DFT results

Calculations on Au4OS (P-43m, No. 215) with GGA-PBE yield a lowest optical phonon at the zone centre (negative if imaginary) of 37.79 cm⁻¹.

Calculations on SrRu2GeO6 (P4/mmm, No. 123) (at 2 GPa) with HSEsol (remark: doubtful) yield a net magnetic moment of 0.40 μB per atom.

Calculations on Fe2GeS2Se (Pc, No. 7) (-0.8% uniaxial strain along [001]) with GLLB-SC yield a mean electron effective mass of 1.05 electron masses.

Calculations on TiTaO4 (I-4m2, No. 119) (+2% uniaxial strain along [100]) with revPBE yield a density of states within about 0.2 eV of the Fermi level of 0.578 states/eV per atom, a spin polarisation near the Fermi level of 86.27 % and a largest spin moment on one atom of 0.668 μB.

With PET-OMat-S (machine-learned potential), we obtain for CsLaTi2S6 (P-6m2, No. 187) a volume of 22.4 Å³ per atom.

Calculations on FeCo2Pd (Pmmm, No. 47) with GGA-PBE (remark: doubtful: it includes the strain energy of another functional's geometry) yield a formation energy of 0.07 eV per atom.

Calculations on MnZn3 (P4/mmm, No. 123) (+2.25% biaxial strain in the (100) plane) with revPBE yield a net magnetic moment of 0.00 μB per atom.

With GGA-PBE, we obtain for CsKNiF6 (F-43m, No. 216) (remark: doubtful; without LO-TO splitting) a highest zone-center phonon frequency of 601 cm⁻¹.

Calculations on Mo3Ag (P2/m, No. 10) with PET-OMAD-S (machine-learned potential) yield a bulk modulus of 220 GPa.

With GGA-PBE, we obtain for HfZr3O8 (P1) a formation energy of -3.49 eV per atom.

Calculations on Cs2Sb2Ni2O7 (P-3m1) with PBE+U yield a net magnetic moment of 0.00 μB per atom.

Calculations on Mo10Ge3Si3 (Fmm2, No. 42) with MACE-MPA-0 (machine-learned potential) yield a shear modulus (Hill average) of 96.51 GPa, a Young's modulus (Hill average) of 255.3 GPa, a Poisson's ratio (Hill average) of 0.323, a longitudinal speed of sound in a polycrystal of 6.412 km/s, a transverse speed of sound in a polycrystal of 3.279 km/s and an elastic Debye temperature of 447.6 K.

With revPBE, we obtain for Pt2Ni2GeSi3 (Pm, No. 6) (remark: doubtful: it includes the strain energy of another functional's geometry) a formation energy of -0.50 eV per atom.

With PET-MAD-S 1.6 (machine-learned potential), we obtain for Au2CuIn (P3m1, No. 156) (remark: without LO-TO splitting) a highest zone-center phonon frequency of 209 cm⁻¹.

In the lab, CrN (Fm-3m) shows an ordered moment of 2.4 μB (for Cr, in the orthorhombic phase below the Néel point, by neutron diffraction). Calculations on cubic chromium mononitride with rSCAN (remark: not the ground state) yield a density of states within about 0.2 eV of the Fermi level of 0.617 states/eV per atom, a mean Fermi velocity of 2.370 10⁵ m/s, a spin polarisation near the Fermi level of 77.14 % and a largest spin moment on one atom of 2.572 μB.

Calculations on Sn2Ge3SiN8 (C2/m, No. 12) (+1.6% uniaxial strain along [100]) with GGA-PBE yield a calculated band gap of 0.59 eV.

Calculations on In2B2N3P (P3m1, No. 156) with PBE+D3(BJ) yield a volume of 13.1 Å³ per atom.

With GGA-PBE, we obtain for HfWSiPd (Pmmm) a formation energy of -0.27 eV per atom.

With GGA-PBEsol, we obtain for Cs2LiBiBr6 (Fm-3m) a mean electronic relative permittivity of 4.001, a long-wavelength refractive index (mean over directions) of 2.000 and a birefringence (extraordinary less ordinary index) of 0.000.

In the lab, Ru (P63/mmc) shows a volume of 13.55 Å³/atom (diffraction). Calculations on Ru (Fm-3m) with r²SCAN yield a volume of 13.6 Å³ per atom.

Experiment gives MgSiN2 (wurtzite-type superstructure, orthorhombic, Pna21) a band gap of 5.6 eV (powder, X-ray absorption and emission spectroscopy). With HSE, we obtain for magnesium silicon nitride (P3m1, No. 156) a calculated band gap of 2.87 eV.

With GGA-PBEsol, we obtain for NaHV2O6 (R3, No. 146) (remark: doubtful) a mean electron effective mass of 2.62 electron masses.

Calculations on Cu2GaInO4 (P-3m1) with HSE yield a calculated band gap of 1.87 eV.

With GGA-PBE, we obtain for Si2GeC (P-4m2, No. 115) a volume of 15.4 Å³ per atom.

With MACE-MPA-0 (machine-learned potential), we obtain for HfTiN2 (P3m1, No. 156) (remark: without LO-TO splitting) a highest zone-center phonon frequency of 534 cm⁻¹.

With GGA-PBE, we obtain for Ca4BiNbS8 (C2/m, No. 12) a formation energy of -1.28 eV per atom.

With PBE+D3(BJ), we obtain for SnZnS2 (P4mm, No. 99) (at 2 GPa) a volume of 21.1 Å³ per atom.

Calculations on rutile tungsten dioxide (P42/mnm, No. 136) with PW91 yield a density of states within about 0.2 eV of the Fermi level of 0.250 states/eV per atom.

Calculations on In4GaP2As3 (Imm2, No. 44) (+3% biaxial strain in the (100) plane, other dimensions held) with GGA-PBEsol yield a calculated band gap of 0.00 eV.

Calculations on BaAu4S6 (R-3m, No. 166) with PET-MAD-S 1.6 (machine-learned potential) yield a lowest optical phonon at the zone centre (negative if imaginary) of 40.56 cm⁻¹.

Experimentally, unstrained NiSi2 (Fm-3m) has a volume of 13.17 Å³/atom (diffraction). With GGA-PBE, we obtain for nickel disilicide (Fm-3m, No. 225) (-3% uniaxial strain along [001]) a volume of 13.4 Å³ per atom.

With GGA-PBEsol, we obtain for InLiSe (P4/mmm) a density of states within about 0.2 eV of the Fermi level of 0.339 states/eV per atom and a mean Fermi velocity of 7.196 10⁵ m/s.